Simulation summary

PtS2 [P63mc] by r2SCAN+rVV10 => mass density 7.430 g cm⁻³, mean nearest-neighbour (NN) spacing 2.387 angstrom, a-axis lattice constant 3.538 angstrom, c 10.69 angstrom, avg. NN distance at the Pt site (6 neighbors) 2.388 angstrom [expt.: PtS2 (hexagonal, P-3m1): density = 7.85 g/cm³ (298 K)]
NaScPoTe [R-3m] by DFT-r2SCAN => harmonic mean of the directional hole effective masses 0.252 m₀
Zr3PtRh2Zn3 [P-62m] by AM05 => mean density of states in a window of roughly ±0.2 eV centred on EF 0.688 states/eV per atom
LiICl2 [P63/mmc] by GAM => lowest ω_opt(Γ) (< 0 if imaginary) -46.41 cm⁻¹
ScAsTe [P4/nmm] by MACE-MPA-0 (machine-learned potential) => lowest ω_opt(Γ) (< 0 if imaginary) -27.28 cm⁻¹
CdHgSe2 [I-42d] by DFT-PBEsol => C44 22.05 GPa, ν_VRH 0.370, polycrystalline longitudinal sound velocity 3.233 km s⁻¹, isotropic aggregate VS 1.466 km s⁻¹, θD^el 160.9 K
InPS2Se2 [P1] by DFT-HSE06 => computed electronic band gap 3.1 eV
Pt3Ag [I4/mmm] by optB86b-vdW => atomic volume 16 A^3/atom [expt.: Pt3Ag (Pm-3m): volume = 14.83 Å³/atom (diffraction)]
BiTlF6 [R-3], under biaxial strain of -1.2% in the (10-10) plane by DFT-PBEsol => atomic volume 19 A^3/atom
Ca2CuO2Br [R-3m] by DFT-PBEsol => atomic volume 19 A^3/atom
NiSn [P63/mmc], on the lattice of AuSn by MACE-MPA-0 (machine-learned potential) => lowest ω_opt(Γ) (< 0 if imaginary) 63.23 cm⁻¹
Ni4Sn5Ge3 [P-43m] by DFT-HSE06 (remark: without LO-TO splitting) => highest optical phonon frequency at Γ 218 cm⁻¹
VTiCN [R3m], P = 7.5 GPa by DFT-HSE06 => atomic volume 9 A^3/atom
KBa2BiO5 [Immm] by GW (G₀W₀@HSE06) => computed lowest direct bandgap 3.729 eV
CuAl3 [Pm-3m], lattice fixed to that of TiAl3 by DFT-r2SCAN => electron-phonon coupling constant λ 0.536, electron mean free path (EMFP) at 300 K 11.25 nm
MgSn [Pm-3m] by DFT-r2SCAN => formation energy per atom 0.0 eV/atom
Sr2MgZn [P4/mmm], +1.12% shear strain between [100] and [001] by PET-OMat-S (machine-learned potential) => lowest ω_opt(Γ) (< 0 if imaginary) 73.77 cm⁻¹
Zr2MoAu [Fm-3m] by MS2 => formation energy per atom -0.3 eV/atom
YBO2Se [Cmc21] by DFT-r2SCAN => atomic volume 19 A^3/atom
TiZr2N [Immm] by DFT-HSE06 => atomic volume 17 A^3/atom
Ti2Ag3 [C2/m] by DFT-HSE06 (remark: without LO-TO splitting) => highest optical phonon frequency at Γ 223 cm⁻¹
LuGaO3 [R-3c] by HISS => me* 0.39 m₀
GaAl2As2Sb [Imm2] by DFT-r2SCAN (remark: without LO-TO splitting) => highest optical phonon frequency at Γ 353 cm⁻¹
MgZnO2 [P4/nmm], +3% uniaxial strain along [100] by DFT-PBEsol => lowest ω_opt(Γ) (< 0 if imaginary) 118.1 cm⁻¹, lattice thermal conductivity (κxx + κyy + κzz)/3 at 300 K 11.14 W/mK, lattice thermal conductivity κ⊥ (normal to c) at 300 K 12.01 W/mK, κL along the c axis at 300 K 9.400 W/mK, mean phonon thermal conductivity κph at 300 K, excluding phonon-isotope scattering 11.27 W/mK
Ti2Ge [I4/mcm] by DFT-r2SCAN => formation energy per atom -0.6 eV/atom
Ag2Au [I4/mmm], on the lattice of Pd2Au by r2SCAN+SOC => mean density of states in a window of roughly ±0.2 eV centred on EF 0.260 states/eV per atom
Ca2Pd3Sb [R-3m] by DFT-PBEsol => ρ(300 K) 15 μΩ·cm
CaGa2SiP2N2 [Fmm2] by OFR2 (remark: doubtful: the cell and its end members may not have kept one structure) => CaGa2SiN4–CaGa2SiP4 mixing energy (I-42m endmembers as reference) 118.4 meV per atom
Al4PN2Sb [Pm] by DFT-PBEsol => lowest ω_opt(Γ) (< 0 if imaginary) 93.12 cm⁻¹
YTi2Ga4 [I4/mmm] by DFT-r2SCAN => atomic volume 18 A^3/atom [expt.: volume = 17.65 Å³/atom (diffraction)]
Rb2AlF6 [P-3m1] by DFT-HSE06 => formation energy per atom -2.8 eV/atom
CaScCu2Pb2 [P-3m1], under biaxial strain of +1% in the (0001) plane by r2SCAN+SOC => atomic volume 22 A^3/atom